Simulation summary

C₂NbTa (space group P6̄m2, no. 187) by PBE -> a-axis lattice constant 3.712 angstrom, c-axis lattice parameter 4.426 angstrom
CoCu₅ (space group P2/m, no. 10) by MACE-MPA-0 (machine-learned potential) -> modulus of rigidity (Hill average) 55.65 GPa, E_Hill 147.3 GPa, Poisson's ratio (Voigt–Reuss–Hill average) 0.323, v_L (polycrystal) 4.917 km/s, polycrystalline shear wave velocity 2.513 km/s, Debye temperature from elastic constants 367.9 K
magnesium metagermanate (MgGeO₃) (space group C2/m, no. 12), (001) surface, 18.7-Å-thick slab by HSE06@PBE -> electron affinity 3.39 eV
C₂SiTi(101̄0) surface (space group P6₃mc, no. 186), 11.1-Å-thick slab by PBE -> ionization potential (IP) 3.21 eV
GeSi2N4 (space group P21/m), Se substituting for N (site 3 of 4), 1 in 16 by PBEsol -> substitutional energy 4.75 eV
sodium bismuthide (Na₃Bi) (space group Fm3̄m, no. 225), (110) surface, 5.4-Å-thick slab by HSE06 -> theoretical VBM–CBM gap 0.37 eV [expt.: Na3Bi (P63/mmc): band gap 0.36 eV (film, 1 layer, 5 K, scanning tunnelling spectroscopy)]
güggenite (Cu₂MgO₃), (010) surface, 9.5-Å-thick slab by revPBE+D3(BJ) -> work function 5.29 eV
Sr-122 (SrFe₂As₂) (space group I4/mmm, no. 139), (101) surface, 11.1-Å-thick slab by PBEsol (remark: doubtful) -> average nearest-neighbor distance 2.446 angstrom, slab thickness between the outermost nuclei 10.12 angstrom, minimum interatomic distance 2.224 angstrom
TaNb2Sb (space group Ama2) by PBE -> DOS within ~0.4 eV of E_F 0.556 states/eV per atom, energy relative to the composition-weighted average of Nb₃Sb and Ta₃Sb in their Pm3̄n forms -0.002 meV/atom
2H-molybdenum disulfide (space group P6₃/mmc, no. 194), substitutional arsenic impurity at the sulfur site, 1/16 substitution by PBE+D3(BJ) -> a-axis lattice constant 3.164 angstrom, c-axis lattice parameter 11.91 angstrom, ⟨d⟩ from the doped site to its 3 NNs 2.526 angstrom, ΔV/V (per-atom volumes) -0.435 %
CoGe₃Hf₃Pd₂(010) surface (space group Amm2, no. 38), 17.7-Å-thick slab by r²SCAN -> surface formation energy 2.11 J m-2
MgNa₄O₈Si₂Zn (space group P1, no. 1) by MACE-MPA-0 (machine-learned potential) -> polycrystalline shear wave velocity 3.499 km/s, Debye temperature from elastic constants 492.1 K
MoReS₄ (space group Pmmn, no. 59), ultrathin sheet, 2L by LDA (VWN) -> DOS within ~0.2 eV of E_F 0.455 states/eV per atom
Co₃Fe (space group P2/m, no. 10) by SevenNet-0 (machine-learned potential) -> formation energy 0.01 eV/atom
cubic gallium phosphide(110) surface, 9.7-Å-thick slab by PBE0@PBE -> theoretical VBM–CBM gap 2.33 eV [expt.: bulk GaP (zincblende, F-43m): band gap 2.3 eV (300 K)]
GeSi6 (space group Cm), neutral Si vacancy (site 1 of 12), 42-atom cell by r²SCAN -> average outward displacement of the defect's nearest neighbors -0.234 angstrom, maximum change in position of a host atom 0.255 angstrom
Hf2SSe2Te (space group P3m1) by PBE+D3(BJ) -> single-crystal elastic constant C44 13.91 GPa, Poisson's ratio (Voigt–Reuss–Hill average) 0.206
LaO₈Ta₂Y (space group P2, no. 3) by PBE -> a-axis lattice constant 5.242 angstrom, b-axis lattice constant 5.671 angstrom, c-axis lattice parameter 5.427 angstrom, ρ 7.437 g/cc, average nearest-neighbor distance 2.005 angstrom, interaxial angle β in the conventional cell 96.59 deg
hexagonal GaInO₃(101̄0) surface (space group P6₃/mmc, no. 194), 8.6-Å-thick slab by HSE06@PBE -> electron affinity 4.46 eV
AlC₂Mo₃ MAX phase, substitutional lead impurity at the aluminum site, with 12.5% lead by r²SCAN (remark: doubtful: the cells may differ in a second way, such as a distortion that only some of them made, so their differences needn't come from the stated change) -> a-axis lattice constant 3.067 angstrom, c-axis lattice parameter 18.47 angstrom, ⟨d⟩ from the doped site to its 12 NNs 3.010 angstrom, ΔV/V (per-atom volumes) 0.958 %
Au₂Pb (space group I4₁/amd, no. 141) by r2SCAN+SOC -> average volume per atom 21.5 Å^3/atom [expt.: Au2Pb (Fd-3m): volume 20.75 Å³/atom (diffraction)]
BaHfO₂S (space group P4mm, no. 99), substitutional iron impurity at the hafnium site, 1/8 substitution by PBEsol (remark: doubtful) -> substitutional energy 7.39 eV
Ag₂CoSn(100) surface (space group P4/nmm, no. 129), 4.1-Å-thick slab by PBEsol -> surface formation energy 1.23 J m-2
Ga₄Li₂PtRh (space group R3̄m, no. 166), +2% biaxial epitaxial strain on (0001), i.e. {111} referred to the cubic parent cell by PBE -> a-axis lattice constant 4.428 angstrom, c-axis lattice parameter 21.04 angstrom
S₂SeZn₃(010) surface (space group Cc, no. 9), 5.7-Å-thick slab by Stillinger-Weber (force field) -> surface formation energy 1.07 J m-2
MnNi3, (111) film, about 8 Å thick by PBEsol -> magnetization M 1.29 Bohr magnetons per atom
hexagonal lanthanum oxide(112̄0) surface (space group P3̄m1, no. 164), 7.8-Å-thick slab by vdW-DF2 -> electron affinity 1.24 eV [expt.: La2O3 (P-3m1): electron affinity 1.9 eV]
CoNiSi₆Ti(100) surface (space group I4mm, no. 107), 5.4-Å-thick slab by r²SCAN -> work function 4.69 eV
rhombohedral indium oxide(0001) surface, 7.4-Å-thick slab by PBE0@PBE -> ionization potential (IP) 8.15 eV [expt.: In2O3 (Ia-3): ionisation energy 8.15 eV]
CdO₂Zn(112̄0) surface (space group R3m, no. 160), 6.7-Å-thick slab by PBEsol -> ionization potential (IP) 5.79 eV
AlAsGaSb(112̄0) surface (space group P3m1, no. 156), 8.3-Å-thick slab by HSE06@PBE -> electron affinity 3.76 eV
AlB2 (space group P6/mmm), (11-20) surface, 7.5 Å film by PBE -> work function 4.88 eV